Calculated properties

When KBiHf2O6 in No. 25 (+1.5% uniaxial strain parallel to [010]) is calculated with r2SCAN meta-GGA, the calculated E_gap is 3.75 eV.
We ran PBE0@PBE on Y8O8STe3 in P4/mmm (at 8 GPa) and found that its calculated E_gap is 2.76 eV.
We ran rev-vdW-DF2 on PdNiGe in No. 194 and found that its calculated E_gap is 0.00 eV.
We ran PBE0@PBE on Li5BiO in F-43m and found that its calculated E_gap is 1.32 eV.
When GaN is calculated with GW (G0W0 from LDA), the calculated E_gap is 3.24 eV. Experiment gives it a band gap of 3.45 eV (hexagonal).
We ran HSE06 hybrid DFT on ScGe2SbS5 in No. 156 and found that its calculated E_gap is 1.07 eV.
When HfZrTi2O8 in No. 21 is calculated with DFT (PBE), the calculated E_gap is 2.14 eV.
We ran HSE06 hybrid DFT on MgGeN2 in P3m1 and found that its calculated E_gap is 1.27 eV. Experiment gives MgGeN2 (Pna21) a band gap of 4.28 eV (film, optical transmittance).
When Ti4W3IrSi8 in Pm is calculated with DFT (PBEsol), the calculated E_gap is 0.00 eV.
When NaLiNb2O6 in No. 146 is calculated with HSE06@PBE, the calculated E_gap is 5.97 eV.
When 2H-CuAlO2 in P63/mmc is calculated with GW (G0W0 from PBE), the calculated E_gap is 3.00 eV.
When ZrO2 in No. 137 (under biaxial strain of +2% in the (001) plane, other dimensions fixed) is calculated with HSE06@PBE, the calculated E_gap is 5.71 eV. In the lab, unstrained ZrO2 (tetragonal, P42/nmc) shows a band gap of 5.8 eV.
We ran optB88-vdW on Re3FeSi4 in No. 146 and found that its calculated E_gap is 0.00 eV.
We ran PBE0@PBE on delta-CsPbI3 in Pnma and found that its calculated E_gap is 3.83 eV.
When LaYPt4Ga4 in P4mm (-2% biaxial strain in the (001) plane) is calculated with DFT (PBEsol), the calculated E_gap is 0.00 eV.
We ran vdW-DF2 on Cd2Sc2O5 in No. 164 (at 4 GPa) and found that its calculated E_gap is 1.43 eV.
When Al2AsBi in No. 160 (same cell size and shape as Al2AsSb) is calculated with PBEsol0, the calculated E_gap is 0.95 eV.
When HfSi5N8 in No. 6 (same cell size and shape as GeSi5N8) is calculated with HSE06@PBE, the calculated E_gap is 4.55 eV.
When Zn2SeTe in P3m1 (-1.5% biaxial strain in the (11-20) plane, other dimensions held) is calculated with DFT (PBEsol), the calculated E_gap is 0.52 eV. In experiments on unstrained ZnSe0.5Te0.5 (alloy, F-43m), the band gap is 2.12 eV.
We ran DFT-LDA on ordered W0.5Mo0.5O3 in No. 74 (+2.4% uniaxial strain parallel to [001]) and found that its calculated E_gap is 0.15 eV.
We ran DFT (PBE) on a sheet of V2O5 (uniaxially strained by +2.4% along a shortest lattice vector, transverse dimensions unchanged) and found that its calculated E_gap is 2.01 eV.
When Mg3GeO4 in Cm (-3% biaxial strain in the (010) plane) is calculated with rev-vdW-DF2, the calculated E_gap is 2.24 eV.
When ordered Cd0.5Zn0.5Te in No. 160 (shear strain of +1.12% between the [1-100] and [11-20] directions) is calculated with DFT (PBEsol), the calculated E_gap is 0.68 eV.
We ran r2SCAN meta-GGA on BaCaSn2O6 in No. 123 and found that its calculated E_gap is 1.94 eV.